HfAg2Cl6 (#148) / rev-vdW-DF2 / elastic constant C13: 15.32 GPa / elastic constant C33: 37.20 GPa / elastic constant C44: 7.42 GPa / Poisson's ratio (Hill average): 0.356 / longitudinal speed of sound in a polycrystal: 2.673 km/s / transverse speed of sound in a polycrystal: 1.265 km/s
AlGa2As3 (#36) / r²SCAN / lattice constant a: 4.003 Å / lattice constant b: 20.75 Å / lattice constant c: 6.590 Å / density: 4.745 g/cm³ / mean distance to the nearest neighbour: 2.451 Å
CdAgY2 (#123) / MS2 / calculated band gap: 0.00 eV
AuAgK2Te2 (#12) / GGA-PBEsol / hole mass (harmonic mean over directions): 0.587 m_e
PdPtFe6 (#12), ordered variant in P4/mmm / GGA-PBEsol / density of states within about 0.4 eV of the Fermi level: 1.189 states/eV per atom / spin polarisation near the Fermi level: -36.59 % / largest spin moment on one atom: 2.671 μB
Al4InSb5 (#44) / evGW0@r²SCAN / calculated smallest direct gap: 1.689 eV
Cd2PbSiP4 (I-42m), on the lattice of Cd2PbSiAs4 / GGA-PBEsol / density of states within about 0.2 eV of the Fermi level: 0.238 states/eV per atom
Cd2Zn4STe2Se3 (Cm), -3% biaxial strain in the (001) plane / GGA-PBEsol / volume: 24.4 Å³ per atom
PdCoSrO6 (#162), under uniaxial strain of -2% in the [0001] direction / GGA-PBEsol (remark: doubtful: a missing or small moment may come from starting with too little spin, or none) / density of states within about 0.4 eV of the Fermi level: 0.688 states/eV per atom / spin polarisation near the Fermi level: -17.99 %
CaB2Se4 (#66) / GGA-PBEsol / formation energy: -0.66 eV per atom
Ni4MnY2As3 (#115) / GGA-PBEsol / magnetic moment: 0.35 μB per atom
MoAlGe (I4mm) / SCAN / formation energy: -0.24 eV per atom
wurtzite ZnSe (#186), under uniaxial strain of -3% in the [11-20] direction / GGA-PBEsol / calculated smallest direct gap: 1.168 eV; vs lab value: unstrained ZnSe (wurtzite, P63mc): band gap 2.8 eV (300 K, direct)
MgLiBN2 (#119) / HSE / calculated band gap: 3.83 eV
FeTaSb (#186) / SCAN+rVV10 / calculated band gap: 0.32 eV; vs lab value: FeTaSb (F-43m): band gap 0.53 eV (room-temperature FTIR reflectance)
Ge2SiC (#166), under an applied pressure of 1 GPa / rev-vdW-DF2 / calculated band gap: 0.00 eV
AlCu5Co2 (#166), under uniaxial strain of +0.75% in the [0001] direction / EAM (force field) / energy relative to the unstrained cell: 0.390 meV/atom / uniaxial stress, positive in tension: 1.348 GPa
Ag2Te2S (#12), under uniaxial strain of -3% in the [010] direction / GGA-PBEsol / volume: 25.9 Å³ per atom
Hg5Cd3O8 (#1), under an applied pressure of 2 GPa / r²SCAN+D3(BJ) / longest distance from Cd to its first shell of neighbours: 2.441 Å / change in volume: -2.229 %
Sr2OTe (#129), under an applied pressure of 6 GPa / evGW0@r²SCAN / calculated band gap: 3.12 eV
Ir3Se2Te4 (#12), under uniaxial strain of -0.75% in the [100] direction / PET-OMat-S (machine-learned potential) / energy relative to the unstrained cell: 0.551 meV/atom / uniaxial stress, positive in tension: -1.021 GPa
Ag2Au6Mn (#12) / r²SCAN / shortest distance from Ag to its first shell of neighbours: 2.878 Å / longest distance from Ag to its first shell of neighbours: 2.953 Å
ZnCu2CrN (#123), -1.5% (001) biaxial strain / GGA-PBEsol / strain normal to the (001) plane: 0.822 %
CrMoPt6 (P-6m2) / r²SCAN / elastic Debye temperature: 294.7 K